First-principles data

1. SrBiO2I in Cmcm: derived from AMSET without the carriers' screening of phonons (r2SCAN's bands fitted to HSE06's, with spin-orbit coupling), and from the phonons' Boltzmann equation (r2SCAN+rVV10) n-type zT_max at 900 K with κ_lat extrapolated from 300 K 0.264
2. SrCdBi2 in I4/mmm, tetragonal: r2SCAN+rVV10, with independent particles 193 nm k value of the film 1.84, index of refraction of the film at 193 nm 0.82, absorber thickness for OD = 3 at λ = 193 nm 62 nm
3. BaPt4As6 in C2/c, monoclinic: r2SCAN meta-GGA incompressibility 124 GPa
4. (C2SF7)(AsF6) in P21/c, monoclinic: HSE06+D3 net magnetization 0.00 μB per atom
5. Cd4Te3Se in Pmm2, orthorhombic: Boltzmann equation in r2SCAN Wigner coherence term as a fraction of the total lattice thermal conductivity at 300 K (r2SCAN, Boltzmann transport) 2.38 %, ratio of κL in the most conductive direction to that in the least conductive at 300 K (Boltzmann transport, r²SCAN) 1.06, 300 K lattice thermal conductivity (LTC) in the lowest-κ direction from r2SCAN Boltzmann transport calculations 4.07 W/m·K, mean ratio of phonon line width to phonon frequency at 300 K (DFT-BTE, r2SCAN) 2.82 %, orientationally averaged κ_lat at 300 K from r2SCAN 4.21 W/m·K
6. HfRhP in Pnma: r2SCAN meta-GGA formation energy per atom -1.32 eV/atom
7. Hf5ZrN3 in C2/m, monoclinic: G0W0@r2SCAN τe at 2 eV (G₀W₀) 5.7 fs, electron IMFP at 2 eV (G0W0) 1.9 nm, electron IMFP at 5 eV (G0W0) 0.6 nm, inelastic lifetime τ of 2 eV holes in the G0W0 approximation 3.7 fs, inelastic mean free path (IMFP) of 2 eV holes from G₀W₀ 0.9 nm
8. PdSnF6 in R-3, rhombohedral, temperature: 300: Boltzmann equation in the hybrid HSE06 (remark: without scattering by spins) average lattice thermal conductivity at 300 K from the Boltzmann transport equation (HSE06) 3.54 W/m·K, lowest principal lattice thermal conductivity (LTC) at 300 K from an HSE06 phonon BTE calculation 3.16 W/m·K, κL anisotropy (max/min) at 300 K from the HSE06 phonon BTE 1.36
9. Ta2Os5SiB2 in P4/mbm, tetragonal: Meep, on r2SCAN wire-grid extinction ratio (ER) at λ = 248 nm 37.2 dB, wire-grid transmittance T at λ = 248 nm 45 %
10. Sc6SbO12 in R-3, rhombohedral: r2SCAN meta-GGA ρ_calc 4.48 g cm⁻³, energy relative to competing phases 52 meV per atom, cohesion energy 6.50 eV/atom, total density of states (TDOS) at EF 0.41 per eV per atom
11. C54-titanium disilicide: DFT (PBEsol) calculated energy band gap 0.00 eV; vs measured: band gap = 0 eV (a metal, no gap)
12. lanthanum vanadate (LaVO4) in I41/a, tetragonal: DD-RSH-CAM with spin-orbit coupling calculated DD-RSH-CAM minimum direct gap minus fundamental gap 0.14 eV